{"formula": "cubic Pt2MnGa", "sg": "Fm-3m, #225", "xc": "GGA-PBE", "remark": "without LO-TO splitting", "highest-frequency Γ mode without LO–TO splitting [cm^-1]": 206}
{"formula": "monoclinic Fe7Ni", "sg": "C2/m, #12", "xc": "GGA-PBE", "lattice parameter a [Å]": 4.948, "b-axis lattice constant [Å]": 16.20, "length of lattice vector c [Å]": 2.468, "ρ_calc [g/cm^3]": 8.004, "⟨d_NN⟩ [Å]": 2.465, "∠(a, c) of the conventional cell [°]": 109.5}
{"formula": "monoclinic ScAlO3", "sg": "Cm, #8", "xc": "GGA-PBEsol", "mean atomic volume [Å³ per atom]": 11.1, "expt.": "ScAlO3 (Pnma): volume = 9.30 Å³/atom (293 K, diffraction)"}
{"formula": "cubic Sr6N2BiAs", "sg": "Fm-3m, #225", "case": "in the Sr6N2BiSb lattice", "xc": "PET-OMAD-S (machine-learned potential)", "isotropic aggregate V_P [km/s]": 4.543, "transverse sound velocity v_t of the polycrystalline aggregate [km/s]": 2.887, "Debye temperature derived from elastic moduli [K]": 313.8}
{"formula": "rhombohedral AuGaSe2", "sg": "R3m, #160", "xc": "SCAN", "density of states within about 0.2 eV of the Fermi energy [states/eV per atom]": 0.216, "mean Fermi velocity ⟨v_F⟩ [10⁵ m/s]": 3.767}
{"formula": "hexagonal Pd2CoNi", "sg": "P-6m2, #187", "xc": "GGA-PBEsol", "ρ_calc [g/cm^3]": 10.76, "⟨d_NN⟩ [Å]": 2.583, "lattice parameter a [Å]": 2.655, "average Pd-site bond length (12 nearest neighbors) [Å]": 2.623}
{"formula": "HfSi3O8", "sg": "P3m1", "xc": "revTPSS", "remark": "doubtful: it includes the strain energy of another functional's geometry", "ΔH_f [eV atom⁻¹]": -2.87}
{"formula": "monoclinic WMoS2Se2", "sg": "Pm, #6", "case": "-1.5% biaxial strain parallel to (001)", "xc": "revPBE", "calculated smallest direct gap [eV]": 1.365, "expt.": "WMoS2Se2 (alloy, P63/mmc): optical gap = 1.74 eV (nanostructure, UV-Vis absorbance)"}
{"formula": "cubic MgNb3", "sg": "Pm-3m, #221", "xc": "GGA-PBEsol", "ΔH_f [eV atom⁻¹]": 0.29}
{"formula": "CuPt-ordered In2PAs", "case": "biaxially strained by +3% in the (0001) plane, cell otherwise fixed", "xc": "GFN1-xTB (tight binding)", "remark": "without LO-TO splitting", "highest-frequency Γ mode without LO–TO splitting [cm^-1]": 301}
{"formula": "cubic KLaZr2O6", "sg": "Fm-3m, #225", "xc": "GGA-PBE", "calculated band gap [eV]": 2.46}
{"formula": "rhombohedral Hf2V3N5", "sg": "R-3m, #166", "xc": "GGA-PBEsol", "lattice parameter a [Å]": 3.025, "length of lattice vector c [Å]": 36.40, "ρ_calc [g/cm^3]": 10.01, "⟨d_NN⟩ [Å]": 2.115, "minimum first-shell distance around N [Å]": 2.071, "distance from nitrogen to the furthest atom in its first coordination sphere [Å]": 2.210}
{"formula": "hexagonal GdV6Ge4Si2", "sg": "P6/mmm, #191", "xc": "PBE+U", "mean atomic volume [Å³ per atom]": 15.4}
{"formula": "Ga4P3As", "sg": "Cm", "case": "-1.5% uniaxial strain along [010]", "xc": "HSE06@PBE", "calculated smallest direct gap [eV]": 1.937}
{"formula": "MgZrAs2", "sg": "R-3m", "xc": "GGA-PBE", "density of states within about 0.2 eV of the Fermi energy [states/eV per atom]": 0.205, "mean Fermi velocity ⟨v_F⟩ [10⁵ m/s]": 5.660}
{"formula": "orthorhombic InGaTe2", "sg": "I222, #23", "xc": "r²SCAN", "calculated band gap [eV]": 0.23}
{"formula": "cubic YCd3", "sg": "Fm-3m, #225", "case": "under an applied pressure of 3 GPa", "xc": "r²SCAN", "density of states within about 0.2 eV of the Fermi energy [states/eV per atom]": 0.290, "mean Fermi velocity ⟨v_F⟩ [10⁵ m/s]": 9.191}
{"formula": "WSSe", "sg": "P-6m2", "case": "P-6m2 order with 30% unlike pairs", "xc": "PBE+D3(BJ)", "lattice parameter a [Å]": 3.214, "length of lattice vector c [Å]": 12.46, "ρ_calc [g/cm^3]": 8.780, "⟨d_NN⟩ [Å]": 2.473}
{"formula": "orthorhombic FeSbAs", "sg": "Pmn2_1, #31", "case": "-1% biaxial strain parallel to (001)", "xc": "GGA-PBE", "distance from iron to the furthest atom in its first coordination sphere [Å]": 2.570, "out-of-plane strain normal to (001) [%]": 0.344}
{"formula": "LiNi", "sg": "Pm-3m", "xc": "GGA-PBE", "remark": "doubtful", "mean Fermi velocity ⟨v_F⟩ [10⁵ m/s]": 3.569}
{"formula": "rhombohedral Hf2ZrNb2N5", "sg": "R3m, #160", "case": "+3.6% uniaxial deformation along [11-20], cell otherwise fixed", "xc": "GGA-PBEsol", "calculated band gap [eV]": 0.00}
{"formula": "4H-SiC", "sg": "P63mc", "case": "+4.5% biaxial strain in the (0001) plane", "xc": "GFN1-xTB (tight binding)", "mean atomic volume [Å³ per atom]": 12.2, "expt.": "unstrained SiC (R3m): volume = 10.35 Å³/atom (diffraction)"}
{"formula": "orthorhombic Cd3SeTe2", "sg": "Imm2, #44", "case": "+2.25% biaxial strain parallel to (001)", "xc": "GGA-PBE", "electron effective mass [m₀]": 0.04}
{"formula": "InGaSe2", "sg": "R3m", "xc": "PET-OMAD-S+D3(BJ) (machine-learned potential)", "mean atomic volume [Å³ per atom]": 25.0}
{"formula": "trigonal Zr10Al6O", "sg": "P-31m, #162", "xc": "r²SCAN", "density of states within about 0.4 eV of the Fermi energy [states/eV per atom]": 0.802}
{"formula": "α-quartz SiO2", "sg": "P3_221, #154", "case": "+3% uniaxial deformation along [1-100], cell otherwise fixed", "xc": "GGA-PBEsol", "calculated band gap [eV]": 5.61, "expt.": "unstrained SiO2 (quartz, P3121): band gap = 9.0 eV (approximate)"}
{"formula": "orthorhombic Mn2Co2N", "sg": "Cmmm, #65", "xc": "GGA-PBEsol", "magnetic moment per atom [μ_B/atom]": 1.40}
{"formula": "monoclinic Ag2PdSn", "sg": "Pm, #6", "case": "-2% [001] uniaxial strain", "xc": "GGA-PBEsol", "lattice parameter a [Å]": 5.176, "b-axis lattice constant [Å]": 4.667, "length of lattice vector c [Å]": 5.665, "ρ_calc [g/cm^3]": 10.70, "⟨d_NN⟩ [Å]": 2.805, "minimum first-shell distance around Sn [Å]": 2.770}
{"formula": "rhombohedral InGaS2", "sg": "R3m, #160", "xc": "MACE-MPA-0+D3(BJ) (machine-learned potential)", "incompressibility [GPa]": 36}
{"formula": "In3P2As", "sg": "P3m1", "xc": "r²SCAN+rVV10", "mean atomic volume [Å³ per atom]": 26.3}
{"formula": "rhombohedral Sn2SSe", "sg": "R-3m, #166", "xc": "GGA-PBEsol", "ρ_calc [g/cm^3]": 5.787, "⟨d_NN⟩ [Å]": 2.904, "lattice parameter a [Å]": 4.138, "length of lattice vector c [Å]": 20.23, "average Sn-site bond length (6 nearest neighbors) [Å]": 2.924}
{"formula": "Ge3Si", "sg": "P3m1", "case": "-1% uniaxial strain along [0001]", "xc": "Tersoff (force field)", "mean atomic volume [Å³ per atom]": 21.8}